Calculated properties

Compound	Space group	Case	measured	Functional	Remark	Result
ordered MoSe$_{1.25}$Te$_{0.75}$	Pm, No. 6	-	-	PBE+D3(BJ)	doubtful	⟨ε$_{∞}$⟩ 15.79; static refractive index n(0) averaged over directions 3.974
SnMgO$_{2}$	Pm, No. 6	-	-	SevenNet-0 (machine-learned potential)	-	ΔH$_{f}$ -1.83 eV per atom
Co$_{9}$PrSi$_{4}$	I4/mcm, No. 140	-	a = 7.789, c = 11.513 Å (tetragonal derivative of NaZn13 type, x-ray diffraction)	DFT-PBE	-	lattice parameter a 7.745 Å; c lattice constant 11.48 Å
ordered InTe$_{0.25}$Se$_{0.5}$S$_{0.25}$	P3m1, No. 156	-	-	PBE+D3	doubtful: the gap is so narrow that the bands may be inverted	electron band mass 0.06 m₀
Ta$_{3}$Si$_{3}$C$_{5}$	Cm, No. 8	+1% biaxial strain in the (001) plane	-	DFT-PBEsol	-	electronic density of states near the Fermi level (within about 0.4 eV) 0.200 states/eV per atom; elastic strain energy 3.589 meV atom⁻¹; ⟨σ$_{∥}$⟩ (tension positive) 5.384 GPa
2H-CuAlO2	P63/mmc	-2% biaxial strain in the (0001) plane	unstrained CuAlO2 (P63/mmc): volume 9.99 Å³/atom (diffraction)	DFT-PBEsol	-	mean atomic volume 9.6 Å^3/atom
Ga4NAs3	Cmmm	at 8 GPa	-	GFN1-xTB (tight binding)	-	mean atomic volume 15.8 Å^3/atom
NbV$_{2}$TiO$_{8}$	Pmmm, No. 47	-	-	SevenNet-l3i5 (machine-learned potential)	without LO-TO splitting	top zone-centre optical mode 756 cm⁻¹